DFT results

compound & symmetry & case & experiment & method & volume [Å³ per atom] \\
\hline
B2NP & R3m & -1% biaxial strain in the (0001) plane & - & DFT (PBE) & 8.7 \\
PbSiGe$_2$ & P$\bar{4}$m2 & -0.5% biaxial strain in the (001) plane & - & PET-MAD-S 1.6 (machine-learned potential) & 26.1 \\
PdTaNbSe$_6$ & Cm & -1.5% biaxial strain in the (001) plane & - & r2SCAN+rVV10 & 21.7 \\
Ru$_2$Si & Pnma & +2% biaxial strain in the (100) plane & - & DFT (PBEsol) & 13.2 \\
CSi$_7$ & R3 & +1.6% biaxial strain in the (0001) plane & - & DFT (PBE) & 16.6 \\
CoNi$_2$Ge$_6$ & I4/mmm & +0.5% biaxial strain in the (001) plane & - & MACE-MPA-0 (machine-learned potential) & 15.8 \\
Gd$_2$GeSi & Amm2 & -1.6% biaxial strain in the (001) plane & - & PET-OMat-S (machine-learned potential) & 22.6 \\
A15 Cr$_3$Ge & - & +1% biaxial strain in the (001) plane & - & DFT (PBE) & 12.2 \\
GdLaPd$_4$ & F$\bar{4}$3m & -1% biaxial strain in the (001) plane & - & DFT (PBEsol) & 18.7 \\
BST50 & Amm2 & -4.5% uniaxial strain along [001] & - & DFT (PBEsol) & 12.0 \\
Pb$_2$GeSiO$_8$ & I$\bar{4}$ & - & - & SevenNet-l3i5 (machine-learned potential) & 11.6 \\
gamma-Y2Si2O7 & P21/c & -2.25% biaxial strain in the (001) plane & unstrained Y2Si2O7 (C2/m): volume = 12.92 Å³/atom (280 K, diffraction) & PET-OMat-S (machine-learned potential) & 12.9 \\
PtNiAl2 & Pmn21 & +1% biaxial strain in the (100) plane & - & DFT (PBE) & 14.2 \\
Li3VO4 & Pnma & -1.5% uniaxial strain along [001] & unstrained Li3VO4 (Pmn21): volume = 10.65 Å³/atom (diffraction) & DFT (r2SCAN) & 10.7 \\
Ba$_2$ZrTiSe$_6$ & Pmm2 & at 1.5 GPa & - & PET-OMat-S (machine-learned potential) & 27.4 \\
SnFCl & P4/nmm & - & SnFCl (Pnma): volume = 22.59 Å³/atom (diffraction) & PET-OMat-S (machine-learned potential) & 20.3 \\